NiAg2Zn5 in I4/mmm, (100) surface, 4.0 Å film | PBEsol | calculated VBM–CBM gap 0.00 eV
AuCu2Sn3 in R-3 | PBEsol | compression modulus 93 GPa
CoTeI, neutral Te-on-I antisite in a sheet, 36-atom cell | r²SCAN | geometric thickness (center to center of the outermost atoms) 5.934 Å | average displacement of first-nearest-neighbor atoms away from the defect site -0.022 Å | maximum atomic displacement in the host lattice 0.027 Å
lithium uranium nitride LiUN₂ in I4₁/amd, (001) facet, film thickness 11.0 Å | PBEsol | average nearest-neighbour interatomic distance 2.171 Å | height difference between the highest and lowest nuclei in the film 8.123 Å | closest atom–atom distance 2.162 Å
calcium zirconate(11-20) in R3c, film thickness 8.4 Å | HSEsol | E_vac − E_VBM 6.96 eV
MgTi3N in R-3m, Hf substituting for Ti, 1 in 21 | PBEsol | substitution energy E_sub 0.27 eV
lead cadmium tin telluride PbCdSnTe₃ in Imm2, (010) facet, film thickness 12.6 Å | r²SCAN+SOC | vacuum work function 4.27 eV
InSbSe in Pm | PET-OMAD-S+D3(BJ) (machine-learned potential) | Voigt–Reuss–Hill shear modulus 12.03 GPa | aggregate Young's modulus Y (VRH) 31.09 GPa | ν (Hill average) 0.293
hafnium zirconium titanium nitride HfZr₂TiN₄ in I-4m2, neutral Hf antisite on the Ti site, relative to the pure elements, supercell of 32 atoms | MACE-MPA-0 (machine-learned potential) | formation enthalpy -0.36 eV
Mo-Co-Ga compound MoCoGa in I4mm, (110) facet, film thickness 13.7 Å | r²SCAN | average nearest-neighbour interatomic distance 2.473 Å | height difference between the highest and lowest nuclei in the film 12.33 Å | closest atom–atom distance 2.436 Å
lanthanum lutetium aluminum oxide LaLuAl₂O₆ in Imm2, neutral missing Lu atom, calculated in a cell of 40 atoms | r²SCAN | average displacement of first-nearest-neighbor atoms away from the defect site 0.212 Å | maximum atomic displacement in the host lattice 0.277 Å
Sr-Rh-Ag compound Sr₆Rh₂Ag in P-31m | SevenNet-0 (machine-learned potential) | E_form -0.21 eV atom⁻¹
RhAsSe in P2₁3 | PET-OMAD-S (machine-learned potential) | longitudinal sound velocity vl (polycrystalline) 5.375 km s⁻¹ | polycrystalline transverse sound velocity 3.054 km s⁻¹ | Debye temperature ΘD from the average sound velocity 390.7 K
delafossite ScCuO2 in R-3m, (11-20) surface, 4.8 Å film | LDA (remark: doubtful: it includes the strain energy of another functional's geometry) | surface energy per unit area 1.47 J/m2
strontium calcium indium arsenide Sr₂CaIn₂As₄ in P-1, neutral O in an interstitial position, calculated in a cell of 36 atoms | BEEF-vdW | calculated widest DOS gap near the Fermi level EF 0.340 eV | calculated energy gap between occupied and unoccupied states 0.340 eV
tantalum niobium vanadium nitride Ta₄NbVN₆ in P-6, neutral missing Ta atom (site 1 of 3), relative to the pure elements, supercell of 36 atoms | r²SCAN | formation enthalpy 4.95 eV
Ge3Si in P3, neutral Si vacancy (site 1 of 3), 72-atom cell, Ge-rich | PBEsol (remark: doubtful) | formation enthalpy 2.17 eV
ruthenium platinum nickel germanide Ru₃PtNi₃Ge₄ in P3m1, neutral O in an interstitial position, relative to the pure elements, supercell of 33 atoms | rev-vdW-DF2 (remark: doubtful: it includes the strain energy of another functional's geometry) | formation enthalpy -2.05 eV
Sr-Ca-Ag compound SrCaAg in C2/m, (110) facet, film thickness 12.1 Å | TM | density of electronic states g(E) within roughly 0.2 eV on either side of the Fermi level 0.823 states/eV per atom
SrPdMnGe2 in I-4m2, neutral Mn-on-Pd antisite, 25-atom cell | LDA | density of electronic states g(E) within roughly 0.4 eV on either side of the Fermi level 0.723 states/eV per atom | highest spin moment of any atom 3.060 μB
indium gallium aluminum phosphide InGa₂AlP₄ in P3m1, neutral P antisite on the Al site, relative to the pure elements, supercell of 32 atoms | HSE06 (remark: doubtful: it includes the strain energy of another functional's geometry) | formation enthalpy 3.41 eV
lead dioxide in Pnma, Re substitutional on Pb, 1 out of 8 | MS0 (remark: doubtful: it includes the strain energy of another functional's geometry) | substitution energy E_sub -3.65 eV
Au8SiGeO8 in P-4 | r²SCAN | mean atomic volume 15.3 Å³/atom
LaY4Se5 in R-3m, (11-20) surface, 4.0 Å film | HSE06 | vacuum work function 2.88 eV
cubic barium stannate in Pm-3m | PET-OMat-S (machine-learned potential) | Voigt–Reuss–Hill shear modulus 87.35 GPa | aggregate Young's modulus Y (VRH) 215.1 GPa | ν (Hill average) 0.231 | longitudinal sound velocity vl (polycrystalline) 6.032 km s⁻¹ | polycrystalline transverse sound velocity 3.566 km s⁻¹ | Debye temperature ΘD from the average sound velocity 480.1 K; vs experiment: shear modulus = 99.9 GPa (cubic, ceramic), Young's modulus = 244 GPa (cubic, ceramic, 298 K, about 95% dense), Poisson's ratio = 0.22 (cubic, ceramic), longitudinal speed of sound = 6150 m/s (cubic perovskite), transverse speed of sound = 3333 m/s (cubic, single crystal, 298 K), Debye temperature = 522 K (polycrystal, 95% dense, from elastic constants, ultrasonic pulse-echo sound speeds)
Nb-Rh compound Nb₄Rh in R-3m, (11-20) facet, film thickness 9.1 Å | PET-OMat-S (machine-learned potential) | surface energy per unit area 2.07 J/m2
W-Mo compound W₂Mo₉ in C2/m, (001) facet, film thickness 10.9 Å | PBEsol | density of electronic states g(E) within roughly 0.2 eV on either side of the Fermi level 0.717 states/eV per atom
Y2CuAl3 in Cm | PBEsol | E_form -0.47 eV atom⁻¹
tantalum tungsten boride Ta₂WB₂, slab model of the (100) surface, film thickness ~12 Å, plane indexed on the ordered lattice | TM | density of electronic states g(E) within roughly 0.2 eV on either side of the Fermi level 0.455 states/eV per atom
Pt-Pd compound Pt₅Pd₃ in R-3m, Au substitutional on Pd, 1 out of 12 | SOGGA | density of electronic states g(E) within roughly 0.4 eV on either side of the Fermi level 1.551 states/eV per atom
InGa₂As₂Sb(100) in I-4m2, film thickness 4.2 Å | r²SCAN | calculated min. direct gap 1.088 eV
manganese germanide MnGe₂ in I4/mcm, Zn substitutional on Mn, 1 out of 8 | MACE-MPA-0 (machine-learned potential) | substitution energy E_sub 0.56 eV